Simulation summary

C10H12CdN10O4S2 (space group P21/c) by r2SCAN+rVV10 => volume 11.1 Å³ per atom
CaAgAu2Al2 (space group P-3m1) by DFT-r2SCAN => volume 19.7 Å³ per atom
Ca2Au4Zn3Al (space group P-4m2) by DFT-r2SCAN => volume 20.1 Å³ per atom
LiPb2YSe4 (space group P2/m) by r2SCAN+rVV10 => volume 26.0 Å³ per atom
PdSBr3 (space group C2/c) by r2SCAN+rVV10 => volume 28.3 Å³ per atom
Ca8RhIn2 (space group C2/m) by DFT-r2SCAN => volume 31.3 Å³ per atom
A15 V3Si (space group Pm-3n) by DFT-r2SCAN => volume 12.8 Å³ per atom [expt.: volume 13.03 Å³/atom (diffraction)]
CoNi2B (space group Cmcm) by DFT-r2SCAN => volume 9.2 Å³ per atom
NiS6F2 (space group C2/m) by r2SCAN+rVV10 => volume 18.6 Å³ per atom
Fe2Rh3Pd2 (space group Cmmm) by DFT-r2SCAN => volume 14.0 Å³ per atom
La4Fe3Al16 (space group P4/mmm) by DFT-r2SCAN => volume 19.5 Å³ per atom
Ba2Sr3Al6 (space group P-6m2) by DFT-r2SCAN => volume 30.3 Å³ per atom